Calculated properties

Q: What does PBEsol0 give for substitutional C on the Si site in orthorhombic Ca3SiO (Imma) (site fraction 1/6)?
A: The theoretical maximum gap around the Fermi energy is 1.644 eV and the theoretical E_gap (HOMO-LUMO) is 1.644 eV.
Experimentally, undoped Ca3SiO (Imma) has a band gap of 0.87 eV (powder, diffuse reflectance).

Q: What does r2SCAN meta-GGA give for rhombohedral BaCu (11-20) (R-3m) (4.4 Å thick film)?
A: The avg. NN distance r_NN is 2.738 angstrom, the film thickness measured between the outermost atomic centers is 2.249 angstrom and the shortest nearest-neighbor distance is 2.359 angstrom.